crystal & symmetry & system & theory & volume [A^3/atom] & experiment \\
\hline
CZTSe & I-42m, tetragonal & at p = 2 GPa & MACE-MPA-0 (machine-learned potential) & 23 & Cu2ZnSnSe4 (I-42m) at ambient pressure: volume 22.93 Å³/atom (diffraction) \\
LaAgZn & P-6m2, hexagonal & - & revPBE+D3(BJ) & 22 & - \\
RuCoPtAg & Pmmm, orthorhombic & - & PBEsol & 14 & - \\
cesium hexafluorotitanate & P-3m1, trigonal & - & PBEsol & 18 & volume 18.59 Å³/atom (295 K, diffraction) \\
BaSrHfTiO6 & Pmm2, orthorhombic & - & SevenNet-l3i5 (machine-learned potential) & 14 & - \\
AlBN2 & Amm2, orthorhombic & at p = 2 GPa & vdW-DF-cx & 10 & - \\
Mo10Ge3Si3 & Fmm2 & -1.2% uniaxial strain along [100] & PBE & 15 & - \\
GaAlNP & P3m1, trigonal & uniaxially strained by +3% along [0001] & PET-OMat-S (machine-learned potential) & 16 & - \\
NaMgAs & P4/nmm, tetragonal & (001)-plane biaxial strain: -2.25% & PBEsol & 22 & unstrained NaMgAs (P4/nmm): volume 23.18 Å³/atom (diffraction) \\
PbGe4 & I-4m2 & +2.4% biaxial strain in the (001) plane & PBEsol & 27 & - \\
HfWO5 & C2 & at 8 GPa & PET-OMAD-S+D3(BJ) (machine-learned potential) & 11 & - \\
PbBr2 & P3m1 & - & r²SCAN+rVV10 & 35 & PbBr2 (Pnma): volume 30.32 Å³/atom (diffraction) \\